First-principles data

* NaPd3H2 [P4/mmm, tetragonal]: DFT (r2SCAN) atomic volume 12 Å³/atom
* Ca2Zn [Pnma, orthorhombic]: r²SCAN+rVV10 net magnetic moment μ 0.0 Bohr magnetons per atom
* Zr5Si3S [P63/mcm, hexagonal]: DFT (r2SCAN) ΔHf -1.1 eV per atom
* NaHoS2 [R-3m, rhombohedral]: r²SCAN+rVV10 smallest principal value of the conduction-band effective mass tensor 0.46 m₀, maximum directional electron effective mass 0.67 m₀, electron density-of-states effective mass 1.32 m₀, energy of the next band above the CBM at the same k-point, relative to the CBM 3.25 eV, smallest vertical gap to the next band up among states near the conduction band edge 2.89 eV, lowest hole effective mass in any crystal direction 0.77 m₀
* Ba2TeO5 [C2/c]: DFT (r2SCAN) density ρ 6.27 g/cc, energy above the convex hull of competing phases 38 meV per atom, cohesive energy Ec 4.83 eV per atom
* Cs2Sn2O3 [Pm-3m], no spin: r²SCAN+rVV10 atomic volume 26 Å³/atom [experimental value: Cs2Sn2O3 (Pnma): volume 26.63 Å³/atom (diffraction)]
* Bi2Sb2Te2S [R-3m, rhombohedral]: rev-vdW-DF2 net magnetic moment μ 0.0 Bohr magnetons per atom
* ZnAl3 [Pm-3m, cubic], wavelength: 200, thickness: 10: r²SCAN, for the best-conducting or the mean polarisation energy of the first plasmon for the polarisation of highest conductivity or averaged over polarisations 15.84 eV